First-principles data

- A15 Nb₃Pt (No. 223): PET-OMat-S (machine-learned potential) (remark: without LO-TO splitting) highest zone-center phonon 293 cm-1
- lead hafnium titanium oxide (Pb₂HfTiO₆) (No. 123): SevenNet-0 (machine-learned potential) (remark: without LO-TO splitting) highest zone-center phonon 715 cm-1
- cesium potassium magnesium sulfide (CsKMgS₂) (No. 115): PET-OMAD-S (machine-learned potential) (remark: without LO-TO splitting) highest zone-center phonon 277 cm-1
- SnGeSi₂O₈ (No. 6): MACE-MPA-0 (machine-learned potential) (remark: without LO-TO splitting) highest zone-center phonon 855 cm-1
- sudburyite (PdSb) (P63/mmc): PET-OMat-S (machine-learned potential) (remark: without LO-TO splitting) highest zone-center phonon 180 cm-1
- niobium nitride (NbN) (No. 225): r2SCAN meta-GGA (remark: without LO-TO splitting) highest zone-center phonon 385 cm-1
- wurtzite InP (P63mc): PBE+D2 (remark: without LO-TO splitting) highest zone-center phonon 337 cm-1 [experiment: InP (zincblende, F-43m): highest zone-centre phonon 308.2 cm⁻¹ (4.2 K, quoted from earlier work)]
- α-MoSi₂: MACE-MPA-0 (machine-learned potential) (remark: without LO-TO splitting) highest zone-center phonon 387 cm-1 [experiment: highest zone-centre phonon 440 cm⁻¹ (Raman scattering)]